DFT results

InGaS2 (space group P-6m2); PBE+D3; bulk modulus: 35 GPa
beta-PtAl, -0.75% isotropic strain within the (001) plane; DFT-LDA; volume: 14.0 Å³/atom
TlInSeTe (space group Ima2), +1% isotropic strain within the (010) plane; HSE06@PBE; calculated smallest direct gap: 0.798 eV
YScGa4N6 (space group Cm), +2.4% biaxial strain in the (001) plane; DFT (PBE); longest distance from Y to its first shell of neighbours: 2.388 Å; strain normal to the (001) plane: -2.263 %
ZnCdNi4O8 (space group F-43m); DFT-LDA; density of states within about 0.4 eV of the Fermi level: 0.622 states/eV per atom; spin polarisation near the Fermi level: 50.09 %; largest spin moment on one atom: 0.599 μB
InGa3P4 (space group Cm); GFN1-xTB (tight binding); volume: 23.2 Å³/atom
NaAgO (space group P-43m); DFT (PBEsol); volume: 14.5 Å³/atom; vs measured: NaAgO (I-4m2): volume = 17.37 Å³/atom (diffraction)
W3MoS2Te6 (space group Pm), at a pressure of 2 GPa; vdW-DF-cx; volume: 22.7 Å³/atom
CaCu5-type LaCo5 (space group P6/mmm), at 12 GPa; DFT (PBE); volume: 13.5 Å³/atom; vs measured: LaCo5 (P6/mmm) at ambient pressure: volume = 14.96 Å³/atom (diffraction)
Pb2ZrTiO6 (space group Pmm2); DFT-LDA; calculated smallest direct gap: 2.424 eV
wurtzite SiGe (space group P6_3mc); DFT (PBE) (remark: without LO-TO splitting); highest zone-center phonon frequency: 398 cm-1; vs measured: Si0.5Ge0.5 (diamond-type random alloy, Fd-3m): highest zone-centre phonon = 490 cm⁻¹ (film, 300 K, Raman scattering)
Zr2TiPtSi4 (space group Pm); PET-MAD-S 1.6 (machine-learned potential); volume: 16.8 Å³/atom
V2CN (space group P4/mmm), -2.4% isotropic strain within the (110) plane; DFT (r2SCAN); volume: 8.5 Å³/atom
MgZnTe2 (space group R3m), at 0.5 GPa; DFT (PBEsol); lattice constant a: 4.387 Å; lattice constant c: 21.74 Å; density: 4.742 g/cm³; mean distance to the nearest neighbour: 2.661 Å; shortest distance from Mg to its first shell of neighbours: 2.732 Å; longest distance from Mg to its first shell of neighbours: 2.778 Å
LiCuCoO2 (space group Pnma); PBE+U; calculated gap between filled and empty bands at the mesh's k-points, which can be wider than the band gap (0 if under 0.1 eV): 0.99 eV
w-BN (space group P6_3mc), uniaxially strained by -3% along [0001]; PBEsol+D3(BJ); hole mass (harmonic mean over directions): 0.754 m_e; energy relative to the unstrained cell: 19.09 meV/atom; uniaxial stress, positive in tension: -35.11 GPa
W2SSe3 (space group P-3m1); PBE+D3(BJ); lattice constant a: 3.245 Å; lattice constant c: 25.23 Å; density: 9.191 g/cm³; mean distance to the nearest neighbour: 2.493 Å; shortest distance from S to its first shell of neighbours: 2.420 Å; longest distance from S to its first shell of neighbours: 2.420 Å
TaVN2 (space group Imm2), uniaxially strained by -1.5% along [010]; DFT (PBEsol) (remark: doubtful); density of states within about 0.2 eV of the Fermi level: 0.106 states/eV per atom
LiCuIn2 (space group F-43m); DFT (PBEsol); formation energy: -0.02 eV/atom
Cu2CdGeO4 (space group P-3m1); DFT (PBEsol); net magnetic moment: 0.08 μB/atom
Cd4S3Se (space group Amm2), +3% uniaxial strain along [010], other dimensions held; DFT (PBE); calculated band gap: 0.67 eV
LiCo6P4 (space group P-6m2); DFT (r2SCAN); density of states within about 0.4 eV of the Fermi level: 0.523 states/eV per atom
ZrTiSi2 (space group Pmn2_1), uniaxially strained by +3% along [100], zero transverse strain; DFT (PBE); density of states within about 0.2 eV of the Fermi level: 0.307 states/eV per atom; energy relative to the unstrained cell: 10.47 meV/atom; uniaxial stress, positive in tension: 6.828 GPa
NiPS3 (space group C2/m), +1% (001) biaxial strain, out-of-plane dimension fixed; DFT-LDA; largest spin moment on one atom: 0.934 μB; energy relative to the unstrained cell: 2.293 meV/atom; mean in-plane stress, positive in tension: 2.118 GPa; vs measured: unstrained NiPS3 (monoclinic layered honeycomb, C2/m): ordered moment = 1.05 μB (for Ni, quoted from earlier experiment)